Computed values

Crystal	Space group	Functional	Remark	Result	experimental value
CoAg6Sn	P3	r²SCAN	-	highest magnetic moment on any atom 2.03 Bohr magnetons; magnitude of the spin polarisation of the Fermi-level density of states 19 %	-
BaMnSbSe4	P4/nbm	r²SCAN	-	magnetization M 0.00 μB/atom	-
CsNi3Ag5	P4/nmm, No. 129	r²SCAN	the magnetic order is undecided	magnetization M 0.23 μB/atom	-
(BF3)(PF3)	P212121, No. 19	r²SCAN+rVV10	-	magnetization M 0.00 μB/atom	-
Mn2Si5N8	P21, No. 4	r²SCAN	-	magnetization M 0.00 μB/atom	-
CdIn4I4Br2	P4/mnc, No. 128	HSEsol	-	calculated energy band gap 1.68 eV	-
Al2HfS5	R3m	r²SCAN+rVV10	-	calculated direct gap Eg^dir 1.00 eV	-
Sr3MnAsF5	P4/nmm, No. 129	r²SCAN+U	-	average volume per atom 17.7 Å³/atom	-
Rh3F4	R3	r²SCAN	-	density 7.49 g/cm3; ΔE vs. competing phases 91 meV atom⁻¹; crystal binding energy relative to isolated atoms 4.12 eV/atom; electronic density of states at the Fermi level N(EF) 0.36 per eV per atom	-
HoNiPb5	Cmcm, No. 63	r²SCAN	4f moments left out	magnetization M 0.00 μB/atom	-
Y6O6Te2ClF	R3m	HSE	-	calculated energy band gap 1.22 eV	-
Li2CuVO4	Imma, No. 74	r²SCAN+U	-	highest magnetic moment on any atom 0.84 Bohr magnetons; saturation magnetic polarisation Js 0.16 T; energy of the lowest non-ferromagnetic order relative to the ferromagnetic state -19 meV per magnetic atom	-
K2Na4PI3(01-12) surface	P-3m1, No. 164	r²SCAN	-	IP 2.67 eV	-
Ge2Si3Se5	P-1, No. 2	r²SCAN+rVV10	-	density 4.06 g/cm3; ΔE vs. competing phases 43 meV atom⁻¹; crystal binding energy relative to isolated atoms 3.94 eV/atom	-
HfMn6Ge6	P6/mmm, No. 191	r²SCAN	-	shear modulus G 103 GPa; Young's modulus of elasticity 251 GPa	-
Al2N	Pc, No. 7	r²SCAN	-	enthalpy of formation -1.04 eV/atom	-
CaGeO3	R-3c	r²SCAN	-	calculated direct gap Eg^dir 2.83 eV	-
Ca3Co2O5	R-3m, No. 166	r²SCAN+U	-	calculated energy band gap 3.19 eV	-
Ba3Sr2Pb2Te4	R-3m, No. 166	HSE06 with spin-orbit coupling	-	difference between the direct and fundamental band gaps (HSE06+SOC) 0.08 eV; SOC-induced band gap narrowing (HSE06) -0.26 eV; band gap calculated using HSE06 without spin–orbit coupling 0.00 eV	-
AlSiNSeF2	Cc, No. 9	r²SCAN+rVV10	-	average volume per atom 14.9 Å³/atom	-
Ag2SnTe2S	Cmc21, No. 36	G₀W₀@r²SCAN (with r²SCAN's spin-orbit coupling added)	-	smallest direct bandgap in single-shot GW (G₀W₀) with spin–orbit effects 0.45 eV; calculated difference between the direct and fundamental band gaps (G0W0+SOC) 0.00 eV	-
Co4Rh5Be3	P4/mmm, No. 123	GGA-PBEsol	-	enthalpy of formation -0.24 eV/atom	-
ScFe2Ge(10-13) surface	P63/mmc, No. 194	GGA-PBEsol	perhaps lowered by a distortion	surface formation energy 1.58 J/m2	-
GaZrO4	P-1, No. 2	r²SCAN	-	enthalpy of formation -2.65 eV/atom	-
LiLa2Rh4As3	P-4m2, No. 115	r²SCAN	-	average volume per atom 18.1 Å³/atom	-
niter (nitrate of potash)	-	r²SCAN+rVV10	-	average volume per atom 14.9 Å³/atom	volume 15.96 Å³/atom (298 K, diffraction)
K2CoO3	Cmcm, No. 63	r²SCAN	-	density 3.45 g/cm3; ΔE vs. competing phases 46 meV atom⁻¹; crystal binding energy relative to isolated atoms 3.95 eV/atom	-
CaCrMoO4	Pmmn, No. 59	r²SCAN+U	-	enthalpy of formation -2.49 eV/atom	-
V2FeIr	Pmmm	r²SCAN	-	average volume per atom 13.3 Å³/atom	-
GdTaN2	P63/mmc, No. 194	r²SCAN	the magnetic order is undecided	magnetization M 1.75 μB/atom	-
BaMo2O4	P21212, No. 18	r²SCAN+U	-	average volume per atom 15.6 Å³/atom	-
BaSiP2O8	C2/m, No. 12	a learned potential, on a structure that the potential relaxed and DFT didn't	-	volume after relaxation with a machine-learning interatomic potential instead of DFT 12.25 Å³/atom; energy of formation ΔEf from a machine-learned interatomic potential at the geometry optimized with that potential rather than DFT -2.982 eV/atom; energy relative to competing phases from a machine-learning potential, on a geometry optimized with the potential but not with DFT -26 meV atom⁻¹	-